Simulation summary

thortveitite-type calcium pyroarsenate, (110) surface, 11.1 Å film by DFT (PBEsol) (remark: doubtful: the cells may differ in a second way, such as a distortion that only some of them made, so their differences needn't come from the stated change) → electron affinity 2.9 eV
Pt8Ta (I4/mmm, No. 139) by DFT (PBEsol) (remark: without LO-TO splitting) → highest zone-center phonon frequency 180 cm⁻¹
Be2HgSe4Zn (Cm, No. 8) by r²SCAN-L (remark: doubtful: it includes the strain energy of another functional's geometry) → formation energy -0.6 eV per atom
GaIr3Sc2 (P-3m1, No. 164), Zn_Ga center, 1 in 6 by r²SCAN+SOC → density of states within about 0.4 eV of the Fermi level 0.182 states/eV per atom
Sb2SeTe2 (P-1) by HSE06+D3 → calculated band gap 0.4 eV [lab value: Sb2SeTe2 (alloy, R-3m): band gap 0.24 eV (300 K, infrared transmission)]
HfNbTe8Zr2 (P-1, No. 2), neutral Te_Zr center, 24-atom cell by optB88-vdW → density of states within about 0.4 eV of the Fermi level 0.436 states/eV per atom
AgCu4Ni (P-3m1, No. 164) by MACE-MPA-0 (machine-learned potential) → lowest optical phonon at the zone centre (negative if imaginary) 47.60 cm⁻¹
In6O12Re (R-3, No. 148), neutral H_i center, 38-atom cell by HSE06 hybrid DFT → calculated gap between filled and empty levels 1.588 eV, net spin moment of the cell 3 μB, largest spin moment on one atom 1.707 μB
D019 trititanium aluminide, Ge_Ti center, 1 in 18 by DFT (PBEsol) → lattice constant a 5.707 Å, lattice constant c 4.587 Å, mean distance from the doped site to its 12 nearest neighbours 2.826 Å, change in volume per atom -0.501 %
ordered Sb2Te0.5Se2.5 (Cm, No. 8) by BEEF-vdW → mean electron effective mass 0.19 electron masses
Cd2HgS4Zn (P-4m2, No. 115), Te_S center (next to 2 Cd and 2 Hg), 1 in 16 by r2SCAN meta-GGA → lattice constant a 4.092 Å, lattice constant c 11.73 Å, mean distance from the doped site to its 4 nearest neighbours 2.764 Å, change in volume per atom 2.085 %
Rh6NiAl5 (Cmmm), (010) surface, 18.8 Å film by r2SCAN meta-GGA → density of states within about 0.2 eV of the Fermi level 0.361 states/eV per atom, spin polarisation near the Fermi level -30.93 %, largest spin moment on one atom 1.060 μB
ordered Ta0.5Nb0.5P (C2, No. 5) by PET-OMAD-S (machine-learned potential) → formation energy -1.1 eV per atom
PtRh3 (I4/mmm, No. 139), (100) surface, 5.7 Å film by DFT (PBEsol) → density of states within about 0.2 eV of the Fermi level 1.658 states/eV per atom
PtPd2Ag6 (C2/m) by vdW-DF3-opt2 (remark: doubtful: it includes the strain energy of another functional's geometry) → formation energy 0.0 eV per atom
KNaPdS2 (Cmc21, No. 36), neutral K_i center, 50-atom cell by DFT (PBEsol) → calculated widest gap near the Fermi level 1.103 eV, calculated gap between filled and empty levels 0.000 eV
rutile-type tungsten dioxide by WC → density of states within about 0.4 eV of the Fermi level 0.284 states/eV per atom
Co4Fe3 (R-3m, No. 166), Ni_Co center (site 2 of 2), 1 in 16 by DFT (PBEsol) → density of states within about 0.4 eV of the Fermi level 0.894 states/eV per atom, spin polarisation near the Fermi level -56.91 %, net spin moment of the cell 58.13 μB, largest spin moment on one atom 2.731 μB
N4NbTiZr2 (P4mm, No. 99), (110) surface, 6.7 Å film by vdW-DF3-opt2 → work function 3.0 eV
YSi2 (P6/mmm) by r²SCAN+SOC → density of states within about 0.4 eV of the Fermi level 0.508 states/eV per atom
CuPd7 (Fm-3m, No. 225), neutral V_Cu center, 32-atom cell by HSE06 hybrid DFT (remark: doubtful) → density of states within about 0.4 eV of the Fermi level 0.994 states/eV per atom
MnFe6Ge (P-6m2), neutral O interstitial, 24-atom cell, from the pure elements by DFT (PBEsol) (remark: doubtful) → formation energy -0.1 eV
AlLa5Ni2 (Fmmm, No. 69), Cu_Ni center, 1 in 8 by r2SCAN meta-GGA → substitution energy 0.2 eV
AuCsPRb (Ama2, No. 40) by PET-MAD-S 1.6 (machine-learned potential) → formation energy -0.6 eV per atom
SbSeO (C2), sheet, 3 layers by HLE17 → electron affinity 4.7 eV
Br2CoH4O2 (C2/m, No. 12), neutral V_H center, 27-atom cell by HSE12s → calculated gap between filled and empty levels 2.610 eV, net spin moment of the cell 10 μB
Au2Ni7 (P-31m, No. 162), Pt_Ni center (next to 6 Au and 6 Ni), 1 in 21 by r2SCAN meta-GGA → substitution energy 0.0 eV
Pb3S2Se (P21/m, No. 11) by LAK → calculated smallest direct gap 1.068 eV
Cu2GeSSe2 (Cmc21), (100) surface, 11.5 Å film by r2SCAN meta-GGA → ionization potential 4.9 eV
TaTi2 (P6/mmm, No. 191), (10-11) surface, 4.5 Å film by r²SCAN+SOC → calculated band gap 0.0 eV
Ge2Sn (Cmcm, No. 63), (001) surface, 6.9 Å film, hydrogen-capped by DFT (PBEsol) → work function 4.0 eV
CdK2P2Rb2 (R3m, No. 160) by r²SCAN+D3(BJ) (remark: doubtful: it includes the strain energy of another functional's geometry) → formation energy -0.4 eV per atom